We ran optB88-vdW on C₆Br₄O₆Ru₂ (C2/m) (at a pressure of 2 GPa) and found that its calculated smallest direct gap is 2.224 eV.
We ran DFT-PBEsol on Ga8As7Sb (I-42m) and found that its calculated smallest direct gap is 0.261 eV.
We ran evGW0@PBEsol on Sr2Ca2MgCdP4 (Cm) (+2% uniaxial strain along [100]) and found that its calculated smallest direct gap is 2.016 eV.
When La₂Na₂AsCl₅ (I4/mmm) is calculated with HSE06+D3(BJ), the calculated smallest direct gap is 0.527 eV.
We ran r2SCAN+rVV10 on PtSnTiS₆ (P3m1) (under biaxial strain of -0.8% in the (0001) plane) and found that its calculated smallest direct gap is 0.758 eV.
We ran hybrid DFT (HSE06) on Sn₂SrRb₂S₄ (C2/m) (under biaxial strain of +2% in the (001) plane) and found that its calculated smallest direct gap is 1.521 eV, its energy relative to the unstrained cell is 3.143 meV/atom and its mean in-plane stress, positive in tension is 0.816 GPa.
We ran RS-DDH on NbCuO₃ (C2/m) and found that its calculated smallest direct gap is 2.291 eV. Experiment gives NbCuO3 (C2/m) a smallest direct gap of 2.09 eV (powder, diffuse reflectance).
We ran DFT-PBEsol on LiBGeO4 (I-4) (+1% biaxial strain in the (110) plane) and found that its calculated smallest direct gap is 4.959 eV.
We ran hybrid DFT (HSE06) on ZnHg4Se2Te3 (I-4m2) and found that its calculated smallest direct gap is 0.169 eV.
When strontium zinc oxide (R3̄m) (under biaxial strain of +1% in the (101̄0) plane) is calculated with DSH, the calculated smallest direct gap is 5.802 eV. Measurements on SrZnO2 (Pnma) find a band gap of 3.95 eV (nanostructure, optical absorption edge).
When LuSI (R3̄m) is calculated with HLE17, the calculated smallest direct gap is 4.144 eV.
When C₁₄H₁₄N₄O₆ (P1̄) (at a pressure of 4.5 GPa) is calculated with DFT (LDA), the calculated smallest direct gap is 2.004 eV.
When MgCaRb₂Sb₂ (P4̄m2) (+1% strain applied along the [001] axis) is calculated with vdW-DF3-opt2, the calculated smallest direct gap is 1.094 eV.
When Cu2N2C2SO (Pm) is calculated with rev-vdW-DF2, the calculated smallest direct gap is 2.169 eV.
When Bi2OS2 (P4/nmm) (at 4 GPa) is calculated with HSE06+D3, the calculated smallest direct gap is 1.191 eV. Experimentally, Bi2OS2 (P4/nmm) has an optical gap of 0.99 eV (from a Tauc plot that assumes a direct transition, at an unstated temperature, by diffuse reflectance, on a powder).
When AuScBaTe₃ (Cmcm) is calculated with AM05, the calculated smallest direct gap is 0.393 eV.
When C₆H₇NO₃ (P2₁/m) (at a pressure of 1.5 GPa) is calculated with HSE06+D3(BJ), the calculated smallest direct gap is 4.344 eV.
We ran hybrid DFT (HSE06) on Mg₆Ca₃Sb₂NAs₃ (P31m) and found that its calculated smallest direct gap is 2.068 eV and its hole mass (harmonic mean over directions) is 0.401 m_e.
When PbNa₂I₄ (Imma) is calculated with DFT (LDA), the calculated smallest direct gap is 1.256 eV.
When PdRb₂F₃I (Amm2) is calculated with hybrid DFT (HSE06), the calculated smallest direct gap is 2.159 eV.
We ran evGW0@r2SCAN on GaAl3BP5 (R3m) (+0.5% biaxial strain in the (10-10) plane) and found that its calculated smallest direct gap is 2.041 eV.
We ran mBEEF on Al₃InP₃As (P3m1) (in the GaAl₃P₃As lattice) and found that its calculated smallest direct gap is 2.338 eV.
We ran hybrid DFT (HSE06) on Hg₂Cs₂Te₃ (C2/m) (applied [100]–[010] shear of +4.5%) and found that its calculated smallest direct gap is 0.981 eV, its energy relative to the unstrained cell is 2.059 meV/atom and its shear stress is 0.331 GPa.
We ran PBEsol+U on ZnTiBr6 (Fm-3m) and found that its calculated smallest direct gap is 0.787 eV.
We ran HSE06+D3(BJ) on C6H4Br2O2Se (Pc) (at 2 GPa) and found that its calculated smallest direct gap is 3.995 eV.
We ran B1WC on CuAlBr4 (I-4) and found that its calculated smallest direct gap is 4.046 eV. Experiment gives CuAlBr4 (P-42c) an optical gap of 4.39 eV (powder, diffuse reflectance onset).
We ran DFT (r2SCAN) on CH5NO2 (Pc) (at 4 GPa) and found that its calculated smallest direct gap is 4.712 eV.
We ran WC on Hg₃MgS₂Se₂ (Fmm2) (remark: doubtful: the gap is so narrow that the bands may be crossed or inverted) and found that its calculated smallest direct gap is 0.040 eV.
When CaBi2TiO6 (R3) is calculated with M11-L, the calculated smallest direct gap is 3.168 eV.
We ran HSEsol on AcCsTe₂ (P6₃/mmc) and found that its calculated smallest direct gap is 2.794 eV.
When Hg7O3Cl2 (Pbcm) (+1% biaxial strain in the (001) plane) is calculated with hybrid DFT (HSE06), the calculated smallest direct gap is 1.905 eV, the energy relative to the unstrained cell is 1.016 meV/atom and the mean in-plane stress, positive in tension is 0.678 GPa.
We ran DFT-PBEsol on lanthanum gallate (Imma) and found that its calculated smallest direct gap is 3.637 eV. When LaGaO3 (Pnma) is measured, the band gap is 4.4 eV.